Task: estimate the MS-B86bl result for tetragonal CaCo2BP (space group I4mm).
Answer: formation energy from the elements -0.55 eV per atom

Task: estimate the LDA result for BaSr2SnC (space group P4/mmm).
Answer: cell volume per atom 29.4 Å³/atom

Task: estimate the MACE-MPA-0 (machine-learned potential) result for orthorhombic SrCuYS3 (space group Cmcm) (remark: without LO-TO splitting).
Answer: ω_max(Γ) 293 cm-1

Q: What does HSE06 give for monoclinic ordered Cs1.5K0.5AuP (space group Pm) (remark: doubtful)?
A: The effective mass of electrons is 0.39 m_e.

Q: What does HSE06 give for monoclinic KRbCu2ZrTe4 (space group P2)?
A: The D_calc is 4.904 g/cm³, the mean nearest-neighbour distance is 2.932 Å, the cell length a is 6.255 Å, the unit-cell parameter b is 6.253 Å, the lattice parameter c is 8.003 Å and the β (conventional cell) is 112.6 °.

Task: estimate the r2SCAN result for tetragonal CuGaZn (space group P4/nmm).
Answer: cell volume per atom 15.5 Å³/atom

Task: estimate the N12 result for orthorhombic TaCuGaAl (space group Pmmm).
Answer: formation energy from the elements -0.25 eV per atom

Task: estimate the HSE06 result for cubic ZrCu4Sn (space group F-43m).
Answer: density of states N(E) averaged over approximately E_F ± 0.2 eV 0.791 states/eV per atom

Q: What does LDA give for tetragonal HfTiSi (space group I4/mmm)?
A: The cell volume per atom is 16.3 Å³/atom.

Q: What does r2SCAN give for rhombohedral CuInGe2O6 (space group R3)?
A: The cell volume per atom is 10.1 Å³/atom.

Q: What does rSCAN give for Heusler TiFe2Sn (remark: doubtful: the run may have ended in a false, metastable or unconverged electronic or spin state)?
A: The cell volume per atom is 13.4 Å³/atom.
When it is measured, the volume is 13.96 Å³/atom (diffraction).

Q: What does PBEsol give for Zr2NbRh (space group P4/mmm)?
A: The density of states N(E) averaged over approximately E_F ± 0.2 eV is 1.002 states/eV per atom, the mean Fermi velocity ⟨v_F⟩ is 3.684 10⁵ m/s, the unscreened plasma energy averaged over polarisation directions is 5.194 eV, the bare in-plane plasma frequency ω_p,ab is 5.633 eV, the intraband plasma frequency ω_p (E ∥ c) is 4.178 eV and the directionally averaged resistivity–mean free path product is 8.816 10⁻¹⁶ Ω m².

Q: What does PBEsol give for orthorhombic ordered BaS0.25Se0.75 (space group Cmmm) (-2.4% biaxial strain in the (100) plane)?
A: The cell volume per atom is 33.2 Å³/atom.

Task: estimate the LDA result for rhombohedral Ga5AlP2As4 (space group R3) (+1.2% uniaxial strain along [1-100]).
Answer: calculated lowest direct bandgap 0.740 eV

Q: What does r2SCAN give for rhombohedral Mg3BeS2Se2 (space group R3m)?
A: The D_calc is 2.829 g/cm³, the mean nearest-neighbour distance is 2.365 Å, the cell length a is 3.959 Å, the lattice parameter c is 39.43 Å and the ⟨d_NN⟩ (Be site, 4-fold coordination) is 2.293 Å.

Task: estimate the LDA result for rhombohedral ZnSiS3 (space group R-3) (remark: doubtful: it relaxed to a cell whose proportions differ from the given one's by over 8%).
Answer: second-order elastic constant C13 46.84 GPa, second-order elastic constant C33 150.2 GPa, second-order elastic constant C44 12.49 GPa and ν_VRH 0.374

Q: What does HISS give for SrSiP2 (space group I-42d)?
A: The calculated band gap is 2.33 eV.

Q: What does PBEsol give for trigonal HfNbInC (space group P-3m1)?
A: The second-order elastic constant C33 is 273.4 GPa, the second-order elastic constant C44 is 103.1 GPa, the ν_VRH is 0.224, the speed of sound (longitudinal, polycrystalline) is 5.420 km/s, the isotropic aggregate V_S is 3.235 km/s and the Debye characteristic temperature from elastic data is 420.3 K.

Q: What does r2SCAN give for cubic NiAlGe (space group F-43m) (at 16 GPa)?
A: The lowest zone-center optical phonon frequency (negative if imaginary) is 256.9 cm-1.

Task: estimate the rSCAN result for trigonal ordered MgS0.5Te0.5 (space group P3m1) (+2.25% biaxial strain in the (0001) plane).
Answer: cell volume per atom 28.5 Å³/atom

Task: estimate the r2SCAN+SOC result for Sr2Au4ZnAgAl4 (space group C2/m).
Answer: density of states N(E) averaged over approximately E_F ± 0.4 eV 0.303 states/eV per atom

Task: estimate the HSE06 result for Ga7P2As4Sb (space group R3m).
Answer: calculated lowest direct bandgap 0.502 eV and direction-averaged hole mass m_h (harmonic mean) 0.203 m_e

Q: What does LDA give for tetragonal Ag3Cu (space group P4/mmm) (remark: doubtful)?
A: The mean Fermi velocity ⟨v_F⟩ is 9.975 10⁵ m/s.

Q: What does PBEsol give for beta-trisilicon tetranitride (-2% uniaxial strain along [0001])?
A: The strain energy is 6.643 meV atom⁻¹ and the axial stress under uniaxial loading (tensile positive) is -10.29 GPa.